First-principles data

With r2SCAN, we obtain for K2NaAlAs2 (Ibam, No. 72) a formation energy from the elements of -0.73 eV/atom. In experiments on ICl (P21/c), the formation enthalpy is -35 kJ/mol (monoclinic). With HSEsol, we obtain for ICl (P2_1/c, No. 14) a formation energy from the elements of -0.16 eV/atom. With PBE, we obtain for Li3ScCu3Al2 (P3m1, No. 156) a formation energy from the elements of -0.26 eV/atom. With r2SCAN, we obtain for Sr8Ca2O9 (R-3m, No. 166) a formation energy from the elements of -2.81 eV/atom. With r2SCAN, we obtain for LiMg3ScO5 (R3m, No. 160) a formation energy from the elements of -2.98 eV/atom. Calculations on FeOsCl8 (Cmcm) with r2SCAN+U+rVV10 yield a formation energy from the elements of -0.72 eV/atom. With r2SCAN, we obtain for Ag2TeI6 (C2/m, No. 12) a formation energy from the elements of -0.21 eV/atom. Calculations on LiAgFe4O8 (R3m, No. 160) with r2SCAN yield a formation energy from the elements of -1.38 eV/atom. With r2SCAN+rVV10, we obtain for Ba2InSbSe5 (Cmc21) a formation energy from the elements of -1.40 eV/atom. Calculations on KNaF2 (I41/amd) with HSE06 yield a formation energy from the elements of -2.75 eV/atom. In experiments on Mg(OH)2 (P-3m1), the formation enthalpy is -924.3 kJ/mol (at 298 K). With r2SCAN+rVV10, we obtain for Mg(OH)2 (Pmn2_1, No. 31) a formation energy from the elements of -1.85 eV/atom. With r2SCAN, we obtain for LuB12 (Fm-3m, No. 225) a formation energy from the elements of -0.26 eV/atom. Calculations on Li4BaMgTe4 (I-4m2) with r2SCAN yield a formation energy from the elements of -1.30 eV/atom. With r2SCAN+U, we obtain for NaAgCuFeO4 (P3m1) a formation energy from the elements of -1.18 eV/atom. Calculations on V7O8 (Amm2, No. 38) with r2SCAN+U yield a formation energy from the elements of -2.25 eV/atom. With r2SCAN, we obtain for TaW2ReB4 (Pmm2, No. 25) a formation energy from the elements of -0.43 eV/atom. With r2SCAN+U, we obtain for Cs2Co5O10 (C2/m, No. 12) a formation energy from the elements of -1.16 eV/atom. With r2SCAN+rVV10, we obtain for HfNTe (P4/nmm, No. 129) a formation energy from the elements of -1.23 eV/atom. With r2SCAN+rVV10, we obtain for La2FeO2Cl4 (P-4m2) a formation energy from the elements of -2.72 eV/atom. Experiment gives Mo2C (phase not stated) a formation enthalpy of -10.9 kcal/mol (298 K). Calculations on Mo2C (P-3m1) with r2SCAN yield a formation energy from the elements of -0.07 eV/atom. Calculations on Li2TiSiO5 (P4/nmm) with r2SCAN+U yield a formation energy from the elements of -2.98 eV/atom. Calculations on TiSiO4 (P3_121, No. 152) with r2SCAN+U yield a formation energy from the elements of -3.12 eV/atom. With PBE, we obtain for La2Pd9Zn2Al6 (R-3m, No. 166) a formation energy from the elements of -0.78 eV/atom. Calculations on Ag2PbCdS4 (Pc, No. 7) with r2SCAN+rVV10 yield a formation energy from the elements of -0.30 eV/atom. Calculations on CoMo3N4 (P-3m1, No. 164) with PBE yield a formation energy from the elements of -0.27 eV/atom. With r2SCAN, we obtain for Ba2Bi4O9 (Cm, No. 8) a formation energy from the elements of -1.66 eV/atom. Calculations on H2TeO4 (P21/c) with r2SCAN+rVV10 yield a formation energy from the elements of -1.04 eV/atom. As measured, LiBr (Fm-3m) has a formation enthalpy of -350 kJ/mol (cubic). Calculations on NaCl-type LiBr with r2SCAN+U+rVV10 yield a formation energy from the elements of -1.74 eV/atom. With r2SCAN, we obtain for Sr2HgWO6 (P2_1/c, No. 14) a formation energy from the elements of -2.40 eV/atom. With HSE06, we obtain for matlockite-type BaClF a formation energy from the elements of -3.46 eV/atom. With r2SCAN+rVV10, we obtain for MgAgAs-type LuPtSb a formation energy from the elements of -1.30 eV/atom. Calculations on Ca2InN (Cmcm, No. 63) with r2SCAN yield a formation energy from the elements of -0.84 eV/atom.